Computed values

According to r2SCAN, HfZr$_3$S$_8$ (P1) has a reciprocal of the direction-averaged inverse hole effective mass of 0.487 m0. According to GW (G0W0 from PBEsol), MgCdSSe (P3m1) (ε_[11-20] = +3.6%, uniaxial) has a calculated VBM–CBM gap of 2.68 eV. According to EAM (force field), Al2Au (I4/mcm) (+2.25% biaxial strain in the (110) plane) has an atomic volume of 18.8 Å³ per atom. Experimentally, unstrained Al2Au (Fm-3m) has a volume of 18.00 Å³/atom (diffraction). At the GFN1-xTB (tight binding) level, Ga$_6$PAs$_5$ (P3m1) shows an atomic volume of 23.8 Å³ per atom. According to HSE06@PBE, GaInO$_3$ (R3c) (+3% (0001) biaxial strain, out-of-plane dimension fixed) has a calculated minimum direct band gap of 2.491 eV. In the lab, unstrained GaInO3 (β-Ga2O3 type, C2/m) shows a band gap of 3.3 eV (approximate). At the PBE level, Li2TaNbO6 (R-3) shows a CBM effective mass of 0.63 m0. According to PBE, SrPbCrNbO$_6$ (F-43m) (biaxial ε$_∥$ = -0.75%, (001) plane) has a largest on-site spin moment of 2.263 Bohr magnetons, an E(ε) − E(0) of 1.554 meV atom⁻¹ and a half-trace of the in-plane stress tensor (compression negative) of -2.565 GPa. At the WC level, GdRu3 (Pm-3m) shows a magnetic moment per atom of 1.51 Bohr magnetons per atom. At the r2SCAN level, an atomically thin sheet of WTiS$_3$Se (remark: doubtful) shows a work function of 6.21 eV. According to PBE+D3(BJ), InB$_3$N$_3$P (Pmm2) has a lowest optical-branch frequency at the BZ center (negative for an imaginary mode) of -162.3 cm⁻¹. At the PBE level, an atomically thin sheet of Sn$_3$Ge$_5$S$_3$Se$_5$ (remark: doubtful) shows an ionization potential of 4.78 eV. According to r²SCAN+rVV10, PbAl2HfO6 (P4/mmm) (remark: without LO-TO splitting) has a maximum zone-center phonon frequency (no LO-TO splitting) of 868 cm⁻¹. At the PBEsol level, ZrGeSi$_2$O$_8$ (C2) shows a heat of formation of -2.57 eV per atom. At the PBE level, In$_4$NP$_2$Sb (P-4m2) ([001], [100] shear strain component = +2.25%) shows an E(ε) − E(0) of 1.288 meV atom⁻¹ and a tangential stress of 0.717 GPa. At the PBE level, LaLuAl2O6 (Imm2) (on the lattice of LaScAl2O6) shows an average distance from each atom to its closest neighbor of 1.979 Å and an avg. NN distance at the Lu site (5 neighbors) of 2.265 Å. At the PBE level, Cd4SSeTe2 (Pmm2) (remark: doubtful) shows a DOS within ~0.2 eV of E$_F$ of 0.230 states/eV per atom.